{"formula": "LiMgAlH6", "sg": "P-421m", "xc": "r²SCAN", "net magnetization [μB/atom]": 0.00}
{"formula": "TaFeSi", "sg": "Pnma, #62", "case": "double counting: fixed, kelvin: 600", "xc": "PBEsol+DMFT at 600 K with a fixed double counting, paramagnetic", "charge gap of the paramagnetic DMFT solution [eV]": 0.0, "DMFT mass enhancement": 2.2, "DMFT Sommerfeld coefficient C_el/T per formula unit [mJ/(mol K²)]": 21.7, "largest long-time local moment (z component, paramagnetic DMFT) [μ_B]": 0.9, "largest DMFT instantaneous on-site magnetic moment (z component) [μ_B]": 1.90}
{"formula": "Gd3O2NH2", "sg": "R3m", "xc": "PBE", "net magnetization [μB/atom]": 0.00}
{"formula": "Rb3LaF6", "sg": "P42/mcm, #132", "xc": "HSE06", "calculated E_g (direct) [eV]": 7.02}
{"formula": "Tl4PbO3", "sg": "P3m1, #156", "xc": "HSE06", "atomic volume [Å^3/atom]": 23.6}
{"formula": "perovskite-type LuRh3B", "xc": "PBE", "formation energy from the elements [eV per atom]": -0.79}
{"formula": "Ba4AgBiTe2", "sg": "I4/mmm", "xc": "r2SCAN+rVV10", "atomic volume [Å^3/atom]": 43.4}
{"formula": "LaCoO3", "sg": "R-3c, #167", "case": "non-spin-polarized", "experimental value": "LaCoO3 (R-3c): bulk modulus = 122 GPa (295 K, lattice parameters under high pressure)", "xc": "r2SCAN+U", "compression modulus [GPa]": 204}
{"formula": "Na6Si2O7", "sg": "P1", "xc": "LDA", "atomic volume [Å^3/atom]": 12.2}
{"formula": "Na2Cu11Au6", "sg": "R-3m, #166", "xc": "r²SCAN", "atomic volume [Å^3/atom]": 15.2}
{"formula": "BaPtSn3", "sg": "I4mm", "xc": "r2SCAN+rVV10", "net magnetization [μB/atom]": 0.00}
{"formula": "β-HfNBr", "experimental value": "HfNBr (Pmmn): volume = 21.12 Å³/atom (diffraction)", "xc": "r2SCAN+rVV10", "atomic volume [Å^3/atom]": 18.3}